Calculations on Cs2Te5 [C2/m] (with the lattice vectors of Rb2Te5) with HSE06 yield a calculated smallest valence-to-conduction band gap at the same k-point of 1.261 eV.
Calculations on Sr4Sc4In3Ga [I4mm] (ε_[110] = -2%, uniaxial) with optPBE-vdW yield a density of electronic states g(E) within roughly 0.4 eV on either side of the Fermi level of 0.843 states/eV per atom, a strain energy Es of 1.801 meV atom⁻¹ and a uniaxial stress (tension positive) of -0.722 GPa.
With WC, we obtain for BeZnGe2As4 [I-4] (ε_[110] = -0.5%, uniaxial) a calculated smallest valence-to-conduction band gap at the same k-point of 0.700 eV.
Calculations on P2Te2S [R-3m] with vdW-DF-C09 yield an effective mass of electrons of 0.09 m_e.
With GW (G0W0@r2SCAN), we obtain for Cs2H2FCl3 [Fmm2] a calculated E_gap of 7.79 eV.
In experiments on LaCd (Pm-3m), the volume is 29.66 Å³/atom (diffraction). Calculations on B2 LaCd with SCAN yield a cell volume per atom of 29.9 Å³/atom.
Calculations on TiNb3C2N2 [I4/mmm] with r2SCAN+SOC yield a density of electronic states g(E) within roughly 0.2 eV on either side of the Fermi level of 0.393 states/eV per atom.
With r2SCAN, we obtain for BaHfV2O8 [P-3m1] (+2% biaxial strain in the (10-10) plane, other dimensions held) a strain energy Es of 6.114 meV atom⁻¹ and a direction-averaged in-plane stress σip (positive for tension) of 2.819 GPa.